First-principles data

When PdAuSn₄ (space group #123) is calculated with SCAN, the cell volume per atom is 23 A^3/atom. When geikielite (magnesium titanium trioxide) (+1% (112̄0) biaxial strain) is calculated with DFT (LDA), the cell volume per atom is 10 A^3/atom. When unstrained MgTiO3 (R-3) is measured, the volume is 10.26 Å³/atom (diffraction). We ran DFT-r2SCAN on Pb₅SSe₃Te (space group #107) (-1.5% uniaxial strain parallel to [001]) and found that its cell volume per atom is 30 A^3/atom. We ran MACE-MPA-0 (machine-learned potential) on TaNi₅ (space group #189) (-4.5% uniaxial strain parallel to [0001]) and found that its cell volume per atom is 12 A^3/atom. When Ga₄AlN₄As (space group #160) is calculated with DFT-PBEsol, the cell volume per atom is 13 A^3/atom. When TiHfTaGe6 (space group P2) is calculated with N12, the cell volume per atom is 16 A^3/atom. We ran AM05 on MnCo2Pd (space group P4mm) (at 3 GPa) and found that its cell volume per atom is 12 A^3/atom. We ran DFT-PBEsol on beta-molybdenum digermanide (space group #139) (-1.2% uniaxial strain parallel to [100]) and found that its cell volume per atom is 15 A^3/atom. In experiments on unstrained MoGe2 (Pnma), the volume is 15.65 Å³/atom (diffraction). We ran PET-OMat-S (machine-learned potential) on TaV₂MoP₄ (space group #25) and found that its cell volume per atom is 14 A^3/atom. When ZrVW (space group #74) is calculated with DFT-PBEsol, the cell volume per atom is 17 A^3/atom. When NbWSSe₃ (space group #156) is calculated with optPBE-vdW, the cell volume per atom is 22 A^3/atom. When InAl₄P₃Sb₂ (space group #160) is calculated with DFT-r2SCAN, the cell volume per atom is 25 A^3/atom.